1. tetragonal Ba2AmTiO6 (space group P4/mmm): HSE06 calculated bandgap energy 2.48 eV
2. monoclinic BiSb3Se6 (space group P21/m): HSE06 calculated bandgap energy 0.83 eV
3. SmMn2 (space group Cmcm): r2SCAN (remark: 4f levels left out) calculated bandgap energy 0.00 eV
4. rhombohedral HgGa4As4S (space group R3m): HSE06 calculated bandgap energy 1.08 eV
5. CsH2PO2 (space group Pnma): QSGW calculated bandgap energy 10.42 eV
6. orthorhombic Gd2SnSe5 (space group Pbam): HSE06 calculated bandgap energy 0.08 eV; vs lab value: Gd2SnSe5 (phase not stated): optical gap 1.7 eV
7. cubic BiPdS (space group P213): r2SCAN calculated bandgap energy 0.00 eV
8. Li2C2 (space group Immm): HSE06 calculated bandgap energy 4.68 eV
9. monoclinic Mg2CrNb2O8 (space group C2/c): HSE06 calculated bandgap energy 0.85 eV
10. xenotime YPO4 (space group I41/amd): r²SCAN0 calculated bandgap energy 9.07 eV; vs lab value: optical gap 8.55 eV (powder, 7 K, exciton peak in VUV luminescence excitation spectrum)
11. rhombohedral LiMn3Br8 (space group R-3m): r²SCAN+rVV10 calculated bandgap energy 0.00 eV
12. monoclinic Zn3TeSe2 (space group Cc): an optimally tuned hybrid with spin-orbit coupling calculated bandgap energy 2.64 eV
13. rhombohedral Ca3IrO6 (space group R-3): HSE06 calculated bandgap energy 2.25 eV
14. rhombohedral BiSbTe3 (space group R3m): HSE06 calculated bandgap energy 0.65 eV
15. 3R-CaGe2 (space group R-3m): rev-vdW-DF2 calculated bandgap energy 0.00 eV
16. CuGaSnSe4 (space group I-4): an optimally tuned hybrid with spin-orbit coupling calculated bandgap energy 1.54 eV; vs lab value: CuGaSnSe4 (tetragonal): band gap 1.42 eV
17. tetragonal Ac5GaTe4 (space group I4/m): r²SCAN+rVV10 calculated bandgap energy 0.00 eV
18. orthorhombic AgCu2PS4 (space group Pmn21): HSE06 calculated bandgap energy 2.43 eV
19. hexagonal LuAl3C3 (space group P63/mmc): r²SCAN+rVV10 calculated bandgap energy 0.25 eV
20. orthorhombic LiCaBi (space group Pnma): HSE06 calculated bandgap energy 1.09 eV
21. powellite (CaMoO4): DD-RSH-CAM with spin-orbit coupling calculated bandgap energy 6.41 eV; vs lab value: band gap 4.76 eV (single crystal, optical absorption edge)
22. Ni3Se4O10Cl2 (space group C2/m): r²SCAN+U calculated bandgap energy 3.49 eV
23. orthorhombic ZnAl2GeN4 (space group Pmn21): DD-r²SCANH with spin-orbit coupling calculated bandgap energy 5.12 eV
24. monoclinic MgSc2Te4 (space group C2/m): HSE06 calculated bandgap energy 1.30 eV